Computed values

We ran DSH on CsZnAlF$_6$ [P312] and found that its computed smallest valence-to-conduction band gap at the same k-point is 12.44 eV.
We ran PBE0 on Li3Sb [Fm-3m] (+3% biaxial strain in the (001) plane) and found that its computed smallest valence-to-conduction band gap at the same k-point is 3.401 eV. As measured, Li3Sb (Fm-3m) has a smallest direct gap of 3.1 eV (film, optical).
We ran HLE17 on PbCd$_4$Se$_5$ [Imm2] and found that its computed smallest valence-to-conduction band gap at the same k-point is 2.099 eV.
We ran hybrid DFT (HSE06) on RbScIn$_2$I$_6$ [R3] (in the unit cell of RbYIn$_2$I$_6$) and found that its computed smallest valence-to-conduction band gap at the same k-point is 2.819 eV.
When InAl2P2N [P3m1] is calculated with hybrid DFT (HSE06), the computed smallest valence-to-conduction band gap at the same k-point is 0.787 eV and the hole effective mass m$_h$* harmonically averaged over directions is 0.332 m0.
We ran DFT-LDA on CsRbSn2O3 [R-3m] and found that its computed smallest valence-to-conduction band gap at the same k-point is 0.798 eV.
We ran HSEsol on metacinnabar (HgS) (uniaxial strain ε = +1% along [001]) and found that its computed smallest valence-to-conduction band gap at the same k-point is 0.320 eV, its ΔE vs. the undeformed cell is 0.381 meV atom⁻¹ and its longitudinal stress in uniaxial tension (+) or compression (−) is 0.431 GPa. Experimentally, HgS (F-43m) has an optical gap of 0.54 eV (film, absorption edge from transmission and reflection).
When Sr$_2$CAs$_2$ClBr [Cm] is calculated with DD-r2SCANH, the computed smallest valence-to-conduction band gap at the same k-point is 2.600 eV.